DFT results

1. InSe, freestanding sheet: DFT (PBE) ionization energy 5.4 eV
2. rhombohedral LiAsF₆ in R3̄: DFT (PBEsol) formation enthalpy -2.4 eV/atom
3. tetragonal Cd₅S₂Se₂Te in I4̄m2, -3% uniaxial strain along [001]: Stillinger-Weber (force field) atomic volume 27 Å³/atom
4. tetragonal Pb₂ZrTiO₆ in I4mm, +0.5% uniaxial strain along [001]: DFT (PBE) lattice parameter along the a axis 5.695 angstrom, lattice parameter c 8.704 angstrom, mass density 7.642 g/cc, nearest-neighbor distance averaged over all atoms 2.051 angstrom, shortest bond length from Ti to its first coordination sphere 1.800 angstrom, longest center-to-vertex distance in the Ti coordination polyhedron 1.991 angstrom
5. tetragonal LaLuAl₂O₆ in I4̄2m, +1.5% biaxial strain in the (001) plane, other dimensions held: PET-OMat-S (machine-learned potential) energy relative to the unstrained structure 5.787 meV per atom, half-trace of the in-plane stress tensor (compression negative) 5.595 GPa
6. tetragonal KLaTi₂O₆ in I4̄2m, +0.8% biaxial strain in the (001) plane: DFT-LDA theoretical E_g (direct) 1.708 eV
7. monoclinic In₂AlN₃ in C2/m: WC atomic volume 12 Å³/atom
8. Te-I: DFT (PBE) atomic volume 34 Å³/atom [experiment: volume = 33.94 Å³/atom (diffraction)]
9. BiSb₅Se₉, freestanding sheet: LAK ionization energy 5.5 eV
10. rhombohedral PtPd₃ in R3̄m: SevenNet-l3i5 (machine-learned potential) atomic volume 16 Å³/atom
11. orthorhombic Fe₂CoPt₃Ni₂ in Pmmm: MACE-MPA-0 (machine-learned potential) bulk elastic modulus 220 GPa
12. h-BN: vdW-DF-cx atomic volume 9 Å³/atom [experiment: volume = 9.04 Å³/atom (diffraction)]
13. AgLiTaNbO6 in R3: DFT (PBEsol) theoretical E_g (direct) 2.237 eV
14. Rb2ScAgCl6 in P4/mmm, +2% uniaxial strain along [110]: SevenNet-l3i5 (machine-learned potential) energy relative to the unstrained structure 0.817 meV per atom, uniaxial stress σ (positive in tension) 0.431 GPa
15. CoCuBC in Amm2: DFT (PBEsol) theoretical energy gap 0.0 eV
16. tetragonal SrCuSnO₄ in I4mm: DFT (PBEsol) mass density 6.329 g/cc, nearest-neighbor distance averaged over all atoms 2.072 angstrom, lattice parameter along the a axis 3.798 angstrom, lattice parameter c 12.15 angstrom, average of the 4 shortest interatomic distances from the Sr site 2.440 angstrom